Computed values

Task: estimate the r2SCAN result for GaHf4C2 (space group Cmcm, #63).
Answer: volume 15.7 Å³/atom

Q: What does r2SCAN give for Ni2Sm2Ca (space group R-3m, #166)?
A: The density is 5.47 g/cm³, the energy above competing phases is 44 meV/atom and the states at Fermi level is 1.00 per eV per atom.

Q: What does r²SCAN+U give for WV2O6 (space group P321, #150)?
A: The largest atomic moment is 1.56 μB, the magnetisation is 0.49 T and the lead of parallel spins over the best other order is 13 meV per magnetic atom.
Experiment gives WV2O6 (P42/mnm) an ordered moment of 0.9 μB (for V, neutron powder diffraction).

Q: What does r2SCAN give for PtIr2Ni2 (space group C2/m, #12)?
A: The shear modulus is 132 GPa and the Young's modulus is 342 GPa.

Q: What does r2SCAN give for Y3O4Br (space group Cmcm, #63)?
A: The volume is 15.8 Å³/atom.

Task: estimate the r²SCAN+rVV10 result for In6Cu3TlSiTe13 (space group P1, #1).
Answer: energy of formation -0.32 eV/atom

Q: What does r²SCANh give for Zn2Ge2AsP3 (space group C2, #5)?
A: The energy of formation is -0.28 eV/atom.

Q: What does revTPSS give for ordered Ga0.4Al0.6 (space group R-3m, #166)?
A: The density is 4.45 g/cm³ and the states at Fermi level is 0.39 per eV per atom.

Q: What does r2SCAN give for BeZr3SiB4 (space group P-6, #174)?
A: The shear modulus is 182 GPa and the Young's modulus is 418 GPa.

Task: estimate the r²SCAN+rVV10 result for GeTe (space group Cmc2_1, #36).
Answer: computed least direct gap 1.06 eV

Task: estimate the r²SCAN+U result for CuSmO3 (space group Pnma, #62) (remark: 4f levels left out).
Answer: computed least direct gap 0.47 eV

Task: estimate the r²SCAN+rVV10 result for SnBiTe (space group P-3m1, #164).
Answer: width of the hyperbolic range of photon energy 0.00 eV, chroma C* 1, lightness L* 83, redness a* 1, yellowness b* -1 and share of sunlight that a flat surface absorbs 38 %

Q: What does r²SCAN+rVV10 give for CuTeSeBr (space group P21/c)?
A: The energy of formation is -0.26 eV/atom.

Task: estimate the r2SCAN result for CaMg3O4 (space group Pm-3m).
Answer: energy of formation -2.88 eV/atom

Task: estimate the r2SCAN result for Zn12Cu3Mg2Ca2 (0001) (space group R-3m, #166).
Answer: surface energy 1.04 J/m2

Task: estimate the r²SCAN+rVV10 result for ScBiGe2Te6 (space group R3, #146).
Answer: energy of formation -0.48 eV/atom